DFT results

[r2SCAN] Fe3CoPdCu [P3m1]: volume = 12 Å³/atom
[PBEsol] Cr3V5 [P4/mmm, no. 123]: volume = 12 Å³/atom
[PBEsol+SOC] Bi2UO6 [P-3m1, no. 164]: volume = 14 Å³/atom
[HSE06] Cd3PbS4 [Pm, no. 6]: volume = 28 Å³/atom
[LDA] cubic lead(II) zirconate: volume = 14 Å³/atom [measured: PbZrO3 (Pbam): volume = 14.27 Å³/atom (100 K, diffraction)]
[PBEsol] Ru2Mo [C2/m, no. 12], +3% axial strain in the [100] direction: volume = 14 Å³/atom
[Stillinger-Weber (force field)] 8H-ZnS [P63mc]: volume = 20 Å³/atom [measured: volume = 19.71 Å³/atom (8-layer polytype, diffraction)]
[r2SCAN] Al5Ru3 [C2/m, no. 12]: volume = 14 Å³/atom
[HSE06+D3] C8H6N2O2S4 [P-1, no. 2], pressure: 2 GPa: volume = 11 Å³/atom [measured: C8H6N2O2S4 (P-1) at ambient pressure: volume = 12.81 Å³/atom (298 K, diffraction)]
[PBEsol] NiMnBa2As2N [P1, no. 1], spin-parallel state: volume = 20 Å³/atom
[PBEsol+D3(BJ)] Ba2LiO6Br [Fm-3m, no. 225]: volume = 13 Å³/atom
[r²SCAN+D3(BJ)] SnV2ZrSe8 [P-3m1, no. 164], AFM, alternating (0001) planes: volume = 23 Å³/atom
[PET-OMat-S (machine-learned potential)] CoCuAuAgSn4 [Cm]: volume = 21 Å³/atom
[SOGGA11] yttrium titanium tantalum oxide [P-31c, no. 163]: volume = 13 Å³/atom
[PET-OMat-S+D3(BJ) (machine-learned potential)] VMg2O3 [Immm, no. 71], +1% axial strain in the [010] direction: volume = 10 Å³/atom
[rVV10] C6H17PN2O5 [P-1, no. 2] (remark: doubtful: the cell isn't fully relaxed): volume = 8 Å³/atom
[SOGGA] Pb2GeMgTe4 [Cmmm, no. 65], pressure: 4 GPa: volume = 28 Å³/atom
[SCAN] PdW [P4/nmm, no. 129]: volume = 15 Å³/atom
[r²SCAN+SOC] PbIrZr [P-62m, no. 189]: volume = 20 Å³/atom
[PBEsol] scheelite hafnium germanate, +1.2% (110) biaxial strain: volume = 10 Å³/atom [measured: unstrained HfGeO4 (I41/a): volume = 10.34 Å³/atom (diffraction)]
[HSE06+D3] dry ice (carbon dioxide), pressure: 4 GPa: volume = 12 Å³/atom [measured: CO2 (Pa-3) at ambient pressure: volume = 14.82 Å³/atom (150 K, diffraction)]
[PBEsol] ordered Mg0.5Cd0.5SnO2 [Cmmm, no. 65]: volume = 14 Å³/atom
[PBEsol+D3(BJ)] PbSiN2 [I-42d, no. 122]: volume = 13 Å³/atom
[OFR2] Pt4Pd [C2/m, no. 12], pressure: 4 GPa: volume = 15 Å³/atom